Q: What does PET-MAD-S 1.6 (machine-learned potential) give for tetragonal ordered Ba0.5Sr0.5F2 (#129) (2/2 superlattice)?
A: The formation enthalpy is -4.24 eV per atom.

Q: What does PBEsol+DMFT give for tetragonal Au1 C1 Mn1 Sc2 (#123) (P = 2 GPa) (remark: not the ground state)?
A: The largest local d moment surviving at long times in the paramagnet is 2.643 μB and the instantaneous d-shell moment (maximum over sites) is 3.032 μB.

Q: What does rVV10 give for HfPtS4 (P-3m1) (-2% biaxial strain in the (0001) plane)?
A: The volume is 20.6 Å3/atom.

Q: What does DFT-r2SCAN give for SrGa3Si (I4mm) (on the lattice of SrAl3Si)?
A: The mean NN distance is 2.755 Å and the average distance from the Ga site to its first coordination shell is 2.620 Å.

Task: estimate the SG4 result for orthorhombic In3 Pd1 (#63) (remark: doubtful: it relaxed to a cell whose proportions differ from the given one's by over 8%).
Answer: formation enthalpy -0.13 eV per atom

Task: estimate the PET-OMat-S (machine-learned potential) result for triclinic ordered AgZnInTe0.5Se2.5 (#1).
Answer: lowest optical phonon frequency at Γ (imaginary shown as negative) 30.14 1/cm

Task: estimate the vdW-DF2 result for BaSnF6 (R-3m).
Answer: volume 16.1 Å3/atom

Experiment gives Ni4 W1 (I4/m) a volume of 11.67 Å³/atom (diffraction).
Task: estimate the DFT-r2SCAN result for tetragonal Ni4 W1 (#139).
Answer: volume 11.7 Å3/atom

As measured, As1 Cs3 O4 (phase not stated) has a formation enthalpy of -2.1616 eV/atom (298.15 K).
Q: What does DFT (LDA) give for hexagonal As1 Cs3 O4 (#173) (remark: doubtful: it includes the strain energy of another functional's geometry)?
A: The formation enthalpy is -1.75 eV per atom.

Q: What does r²SCAN+SOC give for HfNbRuZn (I4/mmm)?
A: The volume is 16.6 Å3/atom.

Q: What does DFT-PBEsol give for orthorhombic B1 O2 S1 Y1 (#36)?
A: The Debye temperature from elastic wave velocities is 317.4 K.

Task: estimate the PBEsol+DMFT result for trigonal Nb1 Se3 Te1 W1 (#156).
Answer: calculated band gap Eg 0.00 eV